When LLF (#88) is calculated with AM05, the bulk modulus is 84 GPa. When LiLuF4 (I41/a) is measured, the bulk modulus is 85 GPa (scheelite, 298 K, Birch-Murnaghan fit, synchrotron powder XRD). We ran revPBE on monoclinic Cu$_{6}$Sn$_{5}$ and found that its bulk modulus is 74 GPa. In experiments on it, the bulk modulus is 84.4 GPa (ultrasonic pulse-echo). When AlC$_{3}$Ta$_{4}$ MAX phase is calculated with revPBE, the bulk modulus is 231 GPa. Measurements on it find a bulk modulus of 261 GPa (powder, anvil cell compression). When B1 sodium bromide is calculated with B3LYP, the bulk modulus is 19 GPa. In the lab, NaBr (Fm-3m) shows a bulk modulus of 19.9 GPa (rocksalt, 293 K). When CInZr$_{2}$ MAX phase is calculated with B3LYP, the bulk modulus is 119 GPa. In experiments on CInZr2 (P63/mmc), the bulk modulus is 127 GPa (MAX phase). When altaite (lead(II) telluride) is calculated with r2SCAN0, the bulk modulus is 44 GPa. As measured, it has a bulk modulus of 41 GPa (cubic, polycrystal, 293 K). We ran optB88-vdW on mullite-type AlBO$_{4}$Pb and found that its bulk modulus is 85 GPa. We ran r2SCAN+U, Reuss's bound at 300 K on inverse spinel magnesium ferrite (#74) and found that its bulk modulus is 177 GPa. Measurements on MgFe2O4 (inverse spinel, Fd-3m) find a bulk modulus of 182 GPa (powder).